DFT-PBE run on Ge₁₃Sn [Cm, #8], -1% biaxial strain in the (010) plane finished: distance from Sn to its farthest first-shell neighbor = 2.639 Å, (010) out-of-plane strain = 0.540 %
DFT-PBE run on N₄WZn₃ [Pmn2₁, #31] (remark: doubtful: it includes the strain energy of another functional's geometry) finished: E_f = -0.24 eV per atom
DFT-r2SCAN run on As₂Zn₃ [P4₂/nmc, #137] finished: average volume per atom = 20.3 Å³/atom; vs measured: volume = 20.33 Å³/atom (diffraction)
SevenNet-0 (machine-learned potential) run on PbHgSeTe [R3m] finished: K0 = 30 GPa
MACE-MPA-0 (machine-learned potential) run on TaNbO4 [P21/c], -1.5% biaxial strain in the (010) plane finished: average volume per atom = 12.0 Å³/atom
DFT (LDA) run on In5GaN6 [P31m], +1% uniaxial strain along [1-100] finished: mean transverse normal strain = -0.314 %
HSE03 run on BrGaS [Pmmn, #59] finished: calculated band gap = 2.10 eV
DFT-PBEsol run on FeRhPdNi [Pmmm] finished: net magnetization = 1.22 Bohr magnetons per atom
PET-OMAD-S (machine-learned potential) run on Ca2Cd3Si [R-3m] finished: C44 = 27.39 GPa
PET-MAD-S 1.6 (machine-learned potential) run on CN₃Ti₈ [P2/m, #10], +3% uniaxial strain along [010] finished: E_strain = 11.16 meV/atom, uniaxial stress (tension positive) = 9.286 GPa
GFN1-xTB (tight binding) run on ordered AgCl₀.₆I₀.₄ [Immm, #71], +3% biaxial strain in the (001) plane finished: me* = 0.57 mₑ
DFT-PBE run on GeWO5 [Amm2] finished: density = 6.221 g/cc, nearest-neighbor distance averaged over all atoms = 1.877 Å, a-axis lattice constant = 3.727 Å, lattice parameter b = 3.768 Å, c-axis lattice parameter = 12.79 Å, average nearest-neighbor distance at the 5-coordinate Ge site = 1.913 Å